First-principles data

Crystal  Space group  Case  Functional  Remark  Result  experiment
In2GaAl4P7  Cm  neutral In vacancy (site 1 of 2), 28-atom cell  optB88-vdW  doubtful: the moment doesn't fit the electron count, so bands are partly filled on this k-mesh  net spin moment of the cell 1.238 μB; largest spin moment on one atom 0.208 μB  -
Ti6PtGe2  P-62m  (10-10) surface, 12.4 Å film  PBEsol  -  density of states within about 0.2 eV of the Fermi level 1.263 states/eV per atom  -
orthorhombic PdAg₃  Pmmn, #59  (100) slab, 7.0 Å thick layer  r2SCAN  doubtful  work function 4.51 eV  -
UO3  P212121  (100) surface, 10.4 Å film  SevenNet-l3i5 (machine-learned potential)  -  surface energy 0.58 J/m2  -
Zr3TaW8  P3m1  -  EAM (force field)  -  transverse speed of sound in a polycrystal 2.589 km/s; elastic Debye temperature 327.0 K  -
monoclinic HfZr₂TiS₈  P2, #3  ultrathin sheet, 1L nanosheet  TPSS  -  electron affinity 5.48 eV  -
ScNbGe  I4/mmm  neutral Ge vacancy, 30-atom cell  HSE06  -  density of states within about 0.4 eV of the Fermi level 0.701 states/eV per atom  -
tetragonal Cd₂HgS₂Te  I-4m2, #119  (100) slab, 4.3 Å thick layer  PBEsol  -  surface energy 0.24 J/m2  -
CePd₂Si₂  -  (100) slab, approx. thickness 8 Å, La instead of the outermost Ce  HSE06  -  density of states within about 0.2 eV of the Fermi level 0.474 states/eV per atom; spin polarisation near the Fermi level 2.25 %; largest spin moment on one atom 0.969 μB  -
ZnCu  Fd-3m  -  r2SCAN  -  density 8.566 g/cm³; mean distance to the nearest neighbour 2.605 Å; lattice constant a 7.367 Å; mean distance from Cu to its 12 nearest neighbours 2.605 Å  ZnCu (zhanghengite, Pm-3m): density = 8.32 g/cm³ (calculated from X-ray cell)
monoclinic CdSr₃CaO₅  Cm, #8  -  r2SCAN  -  energy of mixing from CdSr4O5 and CdCa4O5 in the C2/m structure 14.74 meV/atom  -
orthorhombic SrMn₂Ge₂  Fmmm, #69  -  r2SCAN  -  longitudinal speed of sound in a polycrystal 4.696 km/s; transverse speed of sound in a polycrystal 2.902 km/s; elastic Debye temperature 345.9 K  SrMn2Ge2 (I4/mmm): Debye temperature = 346 K (polycrystal, calorimetric, linear Cp/T vs T^2 fit below 4 K)
tetragonal LaNi₉In₂  P4/mbm, #127  (100) slab, 8.2 Å thick layer  PBEsol  -  density of states within about 0.2 eV of the Fermi level 1.237 states/eV per atom; spin polarisation near the Fermi level -46.87 %; largest spin moment on one atom 0.369 μB  -
orthorhombic Ga₂SiO₅  Cmcm, #63  -  PBEsol  -  mean electron effective mass 0.33 m_e  -
monoclinic Ru₆Pt  C2/m, #12  (100) slab, 4.4 Å thick layer  r2SCAN  doubtful: it includes the strain energy of another functional's geometry  surface energy 2.74 J/m2  -
trigonal NiRhF₆  P312, #149  neutral Hᵢ center, 24-atom host supercell, chemical potentials taken from the elemental phases  PBEsol  -  formation energy -1.11 eV  -